Computed values

Calculations on thortveitite-type Sc₂Si₂O₇ (under 3 GPa) with r2SCAN yield an a-axis lattice constant of 6.495 Å, a unit-cell edge length b of 8.452 Å, a c of 4.669 Å, a crystal density of 3.426 g/cc, an average nearest-neighbor distance of 1.704 Å and a distance from scandium to the closest atom in its first coordination shell of 2.080 Å. Experimentally, Sc2Si2O7 (C2/m) has a = 6.503, b = 8.498, c = 4.682 Å (structure refinement, on the paper's own axes). Experimentally, Sc2Si2O7 (C2/m) at ambient pressure has a density of 3.39 g/cm³. Calculations on PbSe₂ (Pa3̄) ((111)-plane biaxial strain: +2.4%, cell clamped out of plane) with GFN1-xTB (tight binding) yield an energy relative to the unstrained structure of 14.64 meV atom⁻¹ and an average of the two in-plane principal stresses (tension taken as positive) of 3.443 GPa. With HISS+SOC, we obtain for CuTi₃ (Pm3̄n) a cell volume per atom of 15 Å³/atom. When CuTi3 (P4/mmm) is measured, the volume is 15.53 Å³/atom (diffraction). Calculations on In₂ZnLa (P4/mmm) with PET-OMat-S (machine-learned potential) yield a formation energy from the elements of -0.4 eV atom⁻¹. Calculations on Nb₂TaS₆H₃ (Cm) (lattice parameters set to TaNb₂Se₆H₃ values) with DSH yield a theoretical lowest direct bandgap of 2.663 eV. With r2SCAN, we obtain for CsClF2 (C2/m) a conduction-band effective mass of 1.58 m_0. With PBEsol, we obtain for SrO₂ (Immm) (remark: without LO-TO splitting) a highest optical phonon frequency at Γ of 893 cm-1. Experiment gives SrO2 (I4/mmm) a highest zone-centre phonon of 865 cm⁻¹ (powder, Raman). Calculations on ZrRuC (P-62m) with MS0 yield a D(E) averaged from about 0.2 eV below to about 0.2 eV above E_F of 0.516 states/eV per atom. With MACE-MPA-0+D3(BJ) (machine-learned potential), we obtain for BiLaO₂Se (I4mm) an elastic stiffness coefficient c11 of 159.4 GPa, an elastic stiffness coefficient c12 of 48.68 GPa, an elastic stiffness coefficient c13 of 32.92 GPa, an elastic stiffness coefficient c33 of 108.5 GPa and an elastic stiffness coefficient c44 of -14.15 GPa. With LAK, we obtain for W₃Te₅S (Cm) (remark: doubtful: it includes the strain energy of another functional's geometry) a mixing energy relative to WS₂ and WTe₂ in the R3m structure of 16.16 meV atom⁻¹. Calculations on RuAgZn2 (P4/mmm) with HSE06 yield a D(E) averaged from about 0.2 eV below to about 0.2 eV above E_F of 0.254 states/eV per atom, an average Fermi velocity of 6.143 10⁵ m/s, a G_VRH of 72.28 GPa, a Young's modulus (Voigt–Reuss–Hill average) of 186.8 GPa, an elastic stiffness coefficient c11 of 245.0 GPa and an elastic stiffness coefficient c12 of 88.24 GPa. With HSE06, we obtain for rock-salt CaO (Fm-3m) (+0.8% uniaxial strain along [110]) a theoretical lowest direct bandgap of 5.706 eV. In experiments on unstrained CaO (Fm-3m), the smallest direct gap is 7.08 eV (assigned to Γ though others put the least direct gap at X, at an unstated temperature).